First-principles data

compound; space group; system; functional; remark; volume per atom [Å3/atom]; experiment
SnZrSrBaO6; F-43m; -0.8% biaxial strain in the (001) plane; DFT-PBEsol; -; 14; -
PtNi; R-3m; -; DFT-PBEsol; -; 13; -
trigonal GeSb2Te4; -; -; optB88-vdW; -; 32; -
ordered Si0.5Ge0.5; P63mc; -3% biaxial strain in the (11-20) plane; SCAN; -; 20; -
In3SbP2; I-4m2; -; DFT-PBE; -; 30; -
Sn3HfO8; Pmmm; -; PET-OMAD-S (machine-learned potential); -; 11; -
NiRu3; P-6m2; +2% biaxial strain in the (0001) plane; DFT-PBE; -; 14; -
Y2La4O9; C2/m; -0.8% biaxial strain in the (001) plane; DFT-PBE; -; 16; -
2H-GaSb; -; -; DFT-PBEsol; -; 29; -
NbSiC2; P3m1; -; DFT-PBEsol; -; 12; -
ordered Ge0.125Si0.875; Pm; +1.2% uniaxial strain along [001]; DFT-PBEsol; -; 21; -
BAlAsBi; R3m; -; DFT-PBEsol; -; 22; -
ordered CoNiSi0.75Ge0.25; Pm; -1% uniaxial strain along [010]; PET-OMat-S (machine-learned potential); -; 11; -
Na6S5O; P31m; -1.5% biaxial strain in the (0001) plane; CHGNet 0.3.0 (machine-learned potential); doubtful: it relaxed to a cell whose proportions differ from the given one's by over 8%; 21; -
B8N7P; Fmm2; -; GFN1-xTB (tight binding); -; 10; -
MgZn4O5; R3m; -; DFT-PBE; -; 12; -
Hf2PtZn; P4mm; -; DFT-PBE; -; 18; -
ordered Ga0.2Al0.8As; R3m; -; DFT-PBE; -; 24; -
ordered CsSnCl1.5Br1.5; P-4m2; -; DFT-PBE; -; 39; -
Ni3PdGe4; Pm; -1.6% biaxial strain in the (010) plane; DFT (LDA); -; 13; -
CoSi; Fm-3m; -; DFT-PBE; -; 13; -
ordered FeGe0.25Si0.75; R3; -; DFT-PBE; -; 12; -
Zn13K; Fm-3c; -; DFT-PBEsol; -; 16; volume = 16.94 Å³/atom (diffraction)
6R-CaGe2; R-3m; -; DFT-r2SCAN; -; 23; -